DFT results

Q: What does PBEsol give for trigonal AlBN$_2$ (P3m1, No. 156) (-4.5% (0001) biaxial strain)?
A: The lattice constant a is 2.723 Å, the lattice constant c is 4.741 Å, the density is 3.590 g/cm³, the mean distance to the nearest neighbour is 1.615 Å, the shortest distance from N to its first shell of neighbours is 1.517 Å and the longest distance from N to its first shell of neighbours is 1.887 Å.

Task: estimate the LDA result for trigonal Hf$_3$ZrNb$_2$N$_6$ (P3m1, No. 156) (-3% (0001) biaxial strain).
Answer: density of states within about 0.4 eV of the Fermi level 0.324 states/eV per atom

Q: What does PET-OMat-S (machine-learned potential) give for cubic Mo$_3$Pt (Pm$\bar{3}$m, No. 221)?
A: The formation energy is -0.10 eV/atom.

Task: estimate the PBEsol result for monoclinic Ge$_2$SeTe (Cm, No. 8) (ε_[010] = +0.75%, uniaxial).
Answer: energy relative to the unstrained cell 0.291 meV/atom and uniaxial stress, positive in tension 0.607 GPa

Q: What does PET-OMAD-S+D3(BJ) (machine-learned potential) give for orthorhombic CuGaSSe (Pmm2, No. 25) (-2% (001) biaxial strain)?
A: The energy relative to the unstrained cell is 4.409 meV/atom and the mean in-plane stress, positive in tension is -1.858 GPa.

Q: What does GW (G0W0 from LDA) give for cubic KTaO$_3$ (+0.8% (111) biaxial strain)?
A: The computed band gap is 3.51 eV.
When unstrained KTaO3 (Pm-3m) is measured, the band gap is 3.5 eV (powder, diffuse reflectance).

Q: What does PBEsol give for rhombohedral PtNi$_3$Al$_4$ (R3, No. 146) (remark: doubtful)?
A: The density of states within about 0.2 eV of the Fermi level is 0.258 states/eV per atom.

Q: What does r²SCAN give for orthorhombic Nb$_2$WRuO$_8$ (Pmmm, No. 47)?
A: The density of states within about 0.4 eV of the Fermi level is 0.385 states/eV per atom.